Calculated properties

r²SCAN predicts that cubic NiSi2 (space group Fm-3m) has an E_f of -0.35 eV/atom. Experiment gives NiSi2 (Fm-3m) a formation enthalpy of -20.85 kcal/mol (298 K).

PBEsol gives KInSb (space group C2/m) an E_f of -0.35 eV/atom.

vdW-DF predicts that Mn4Fe2AlGa (space group Pmmm) (2 + 2 superlattice) has a magnetization M of 1.40 Bohr magnetons per atom.

SevenNet-l3i5 (machine-learned potential) predicts that cubic Laves phase NbCr2 has a volume of 14.0 Å³ per atom. As measured, it has a volume of 14.13 Å³/atom (diffraction).

PBEsol gives tetragonal NiSiGe (space group P4/mmm) (2:2 superlattice) a bulk modulus B of 139 GPa.

HSE06 gives cubic ReSTe (space group F-43m) a calculated VBM–CBM gap of 0.57 eV.

r²SCAN gives tetragonal SrZnPF (space group P4/nmm) a strong optical absorption onset E_onset at 10 μm⁻¹ of 3.056 eV, an optical reflectivity at a wavelength of 589 nm of 24.04 %, a real part of the complex refractive index at 589 nm of 2.924, an imaginary refractive index (589 nm) of 0.006, a real part of the complex refractive index at 193 nm of 0.893 and an imaginary refractive index (193 nm) of 2.275.

PET-OMat-S (machine-learned potential) predicts that monoclinic PdPtNi2Ge2 (space group P2_1/m) (2:2 superlattice) has a shear modulus (VRH average) of 37.94 GPa, an isotropic Young's modulus in the Voigt–Reuss–Hill (VRH) scheme of 106.0 GPa, a Poisson's ratio (Voigt–Reuss–Hill average) of 0.397, an isotropic aggregate V_P of 4.435 km s⁻¹, a shear sound speed (polycrystalline) of 1.836 km s⁻¹ and a θ_D from elastic constants of 257.4 K.

HISS predicts that xenotime-type GdAsO4 (remark: doubtful) has a directional harmonic mean hole mass ⟨1/m_h*⟩⁻¹ of 1.843 mₑ.

PBEsol gives tetragonal Sc4Au2TlCd (space group P4/mmm) (1:1 superlattice) a density of electronic states g(E) within roughly 0.4 eV on either side of the Fermi level of 0.924 states/eV per atom.

PET-OMat-S (machine-learned potential) predicts that RuSi2 (space group P4/mmm) has a volume of 14.5 Å³ per atom.

PBEsol+SOC gives an ultrathin sheet of PbAt2 (bilayer, one layer rotated by 180°, At directly above Pb) a valence band maximum below the vacuum level of 5.08 eV.